DFT results

tetragonal silver thiogallate by the study of doping limits (r²SCAN+rVV10, against HSE06's band edges) => p-type Fermi-level pinning energy above the valence-band maximum -0.14 eV, depth of the n-type pinning level below the bottom of the conduction band 0.72 eV, larger of the n-type and p-type doping limits 0.72 eV
Co-Al compound Co5Al3 in Cmmm, (221) slab by r²SCAN => electron work function 4.9 eV
Lu-Ag compound LuAg2 in I4/mmm, (112) slab by r²SCAN => electron work function 3.2 eV
Mn2O(BO3) in P21/c, (010) surface, on: cation by r²SCAN+U (remark: with the H2O split) => ΔE_ads(H2O) at a metal/metalloid cation site -2.03 eV, CO adsorption energy minus H2O adsorption energy on a metal/metalloid cation 1.53 eV
sodium cadmium sulfide Na2CdS2 in Ibam, (010) slab by r²SCAN+rVV10 => E_vac − E_VBM 5.1 eV
barium hafnium oxide Ba4HfO6 in R-3c by HSE06 => calculated band-gap energy 4.5 eV
Pt-Tl compound PtTl in P6/mmm by r²SCAN => cell volume per atom 22 Å^3/atom
barium bismuth oxide Ba8Bi4O17 in Cm, (001) slab by r²SCAN (remark: may be polar) => specific surface energy 0.8 J/m2
W2B (ditungsten boride) in I4/mcm by r²SCAN+rVV10 => G-modulus 175 GPa, E-modulus 451 GPa
calcium palladium arsenide Ca3Pd4As4 in Pmmm, (001) slab by r²SCAN => electron work function 2.8 eV
Nb4N5 in I4/m, dilute Re solute by r²SCAN => solution energy of Re on the Nb site 0.60 eV, solution energy of Re on the Nb site at saturation 0.71 eV, volume change per Re atom substituting for Nb -1.2 Å3, binding energy between a vacancy and substitutional rhenium on the niobium site 0.38 eV
calcium hafnium nitride CaHfN2 in I4_1/amd by r²SCAN => calculated band-gap energy 0.5 eV
zinc-blende ZnSe by r²SCAN => cell volume per atom 23 Å^3/atom [experiment: volume 22.76 Å³/atom (diffraction)]
Fe3Co5 in Cmmm by r²SCAN => average energy of a set of vacancies 1.84 eV
Ti3ON in Imm2, (010) slab by LDA => specific surface energy 1.9 J/m2
6H-SiC in P63mc, Ga on Si's site by the study of a defect (r²SCAN, against HSE06's band edges) => mid-gap defect formation energy in the most favourable chemical-potential limit 1.31 eV
ordered CuIn0.5Ga0.5Te2 in I-4 by HSE06 => calculated smallest direct gap 1.16 eV, calculated electronic band gap E_g with SOC included 0.90 eV [experiment: CuIn0.5Ga0.5Te2 (alloy, I-42d): band gap 1.27 eV (film, optical absorption)]
Rb-Au-Sn compound Rb2Au12Sn7 in P-3 by r²SCAN => crystallographic density D_x 11.44 g/cm³, decomposition energy (negative if stable) 14 meV atom⁻¹, cohesive energy of the solid 3.30 eV per atom, D(E_F) 0.38 per eV per atom
Ba6As3O2 in I4/mmm by r²SCAN+rVV10 => bulk elastic modulus 41 GPa
Lu3C2Sb in P6_3/mmc by r²SCAN => crystallographic density D_x 10.03 g/cm³, decomposition energy (negative if stable) 66 meV atom⁻¹, cohesive energy of the solid 5.81 eV per atom, D(E_F) 0.44 per eV per atom
MgAg6Zn6 in R-3, (13-41) surface by r²SCAN => specific surface energy 0.9 J/m2
titanium platinum silicide TiPtSi in Pnma, neutral titanium-site vacancy, Ti-rich by r²SCAN => E_form 3.1 eV
NiSi2 (nickel disilicide) in Fm-3m by RPA on RPBE's orbitals, for r²SCAN's lowest face => γ_RPA 1.29 J/m2
Mo-Cu-Al compound Mo2CuAl5 in P4/mmm, (112) slab by r²SCAN => E_ads(F) from r2SCAN -1.534 eV
tantalum nickel arsenide TaNiAs in Pnma by r²SCAN => magnetization M 0.0 Bohr magnetons per atom
yttrium manganese boride YMnB in P4/nmm by r²SCAN+rVV10 => sliding energy barrier 22.36 meV/Å^2, sliding barrier ΔE_slide (larger value if there are two inequivalent gaps) 22.36 meV/Å^2
Mg2Ga2Se3S2 in P-3m1 by the RPA on parting layers (on PBEsol's orbitals, with r²SCAN+rVV10's spacing and relaxation) => E_exf (RPA) 13.4 meV/Å^2
Mg3Si2O5(OH)4 in P31m by DD-r²SCANH => calculated band-gap energy 8.9 eV
GeAsSe in Pnna by the study of doping limits (r²SCAN+rVV10, against HSE06's band edges) => p-type Fermi-level pinning energy above the valence-band maximum 0.41 eV
behierite (tantalum borate), (101) slab by band alignment (HSE06, as a correction to r²SCAN) => HSE06 conduction band offset relative to InP 1.27 eV, HSE06 valence band offset (hole barrier) from InP 2.63 eV, HSE06 limiting barrier height from InP at the most stable surface 1.27 eV
Ti3ZnB4 in P-6m2 by r²SCAN => ΔE_f -0.8 eV per atom
Sr3Y(BO3)3 (BOYS) in R-3, phosphorus interstitial by r²SCAN (remark: with the framework broken) => P binding energy (one added atom) -3.57 eV